{"compound": "rhombohedral WHf4C5 (tungsten hafnium carbide)", "space_group": "R-3m", "method": "PBE", "volume [Å³/atom]": 12}
{"compound": "cubic Ti3InN4 (titanium indium nitride)", "space_group": "Pm-3m", "system": "fixed Hf3InN4 cell", "method": "PBE", "calculated band gap [eV]": 0.0}
{"compound": "tetragonal gallium tantalate (GaTaO4)", "space_group": "I41/amd", "method": "PBEsol", "elastic constant C33 [GPa]": 509.1, "elastic constant C44 [GPa]": 77.97, "Poisson's ratio (Hill average)": 0.349, "longitudinal speed of sound in a polycrystal [km/s]": 6.749, "transverse speed of sound in a polycrystal [km/s]": 3.250, "elastic Debye temperature [K]": 488.9}
{"compound": "tetragonal FeNi2Ge (iron nickel germanide)", "space_group": "P4/mmm", "system": "(001) biaxial strain, ε = -1%", "method": "PBE", "remark": "not the ground state", "volume [Å³/atom]": 12}
{"compound": "Sn2S3Se", "space_group": "Pm", "system": "on the lattice of W2S3Se", "method": "PBE+D3(BJ)", "mean distance to the nearest neighbour [Å]": 2.401, "mean distance from the Sn site to its 6 nearest neighbours [Å]": 2.744}
{"compound": "rhombohedral TiSn3S4Te4", "space_group": "R3m", "method": "PET-OMat-S (machine-learned potential)", "lowest optical phonon at the zone centre (negative if imaginary) [cm⁻¹]": 39.45}
{"compound": "tetragonal perovskite lead titanium oxide", "method": "r2SCAN", "lattice constant a [Å]": 3.867, "density [g/cm³]": 7.711, "mean distance to the nearest neighbour [Å]": 1.994, "experimental value": "a = 3.895, c = 4.146 Å (tetragonal perovskite, 298 K), density = 7.9 g/cm³ (single crystal)"}
{"compound": "tetragonal Sm2TiAlO6 (samarium titanium aluminum oxide)", "space_group": "P4/mmm", "system": "at p = 3 GPa", "method": "PBE", "lattice constant a [Å]": 3.841, "lattice constant c [Å]": 7.628, "density [g/cm³]": 6.958, "mean distance to the nearest neighbour [Å]": 2.048, "shortest distance from O to its first shell of neighbours [Å]": 1.875, "longest distance from O to its first shell of neighbours [Å]": 1.939}
{"compound": "monoclinic ordered Hf0.5Zr0.5SiO4", "space_group": "P2", "method": "PBEsol+U", "electron effective mass [m_e]": 1.61}
{"compound": "rhombohedral W3Mo3Co7 intermetallic", "space_group": "R3m", "system": "ε_[0001] = +3%, uniaxial", "method": "PBEsol", "density of states within about 0.4 eV of the Fermi level [states/eV per atom]": 1.188, "spin polarisation near the Fermi level [%]": -4.66, "largest spin moment on one atom [μB]": 0.875, "energy relative to the unstrained cell [meV/atom]": 15.94, "uniaxial stress, positive in tension [GPa]": 13.39}
{"compound": "trigonal ordered Mg0.5Zn0.5Te", "space_group": "P3m1", "method": "r2SCAN+D3(BJ)", "formation energy [eV/atom]": -0.8}
{"compound": "SnGe5Si10", "space_group": "P1", "system": "-1.2% uniaxial strain along [010]", "method": "PBEsol", "energy relative to the unstrained cell [meV/atom]": 1.400, "uniaxial stress, positive in tension [GPa]": -1.702}
{"compound": "A15 Ti3Ir", "space_group": "Pm-3n", "system": "(111) biaxial strain, ε = -1%", "method": "r2SCAN", "calculated band gap [eV]": 0.0, "experimental value": "unstrained Ti3Ir (Pm-3n): band gap = 0 eV (a metal, no gap)"}
{"compound": "ScAsSe2Te", "space_group": "R3m", "method": "PBE+D3(BJ)", "volume [Å³/atom]": 24}
{"compound": "PbC", "space_group": "P63/mmc", "method": "LDA", "density of states within about 0.2 eV of the Fermi level [states/eV per atom]": 0.469, "mean Fermi velocity [10⁵ m/s]": 7.094, "energy relative to the R-3m structure [meV/atom]": 918.7}
{"compound": "orthorhombic ordered Mg0.4Zn0.6O", "space_group": "Imm2", "system": "(010) biaxial strain, ε = -1.5%", "method": "mBJ", "calculated band gap [eV]": 3.2, "experimental value": "Mg0.4Zn0.6O (alloy, wurtzite, P63mc): optical gap = 4.35 eV (film, 298 K, approximate, excitonic absorption edge, barrier layers, optical transmittance)"}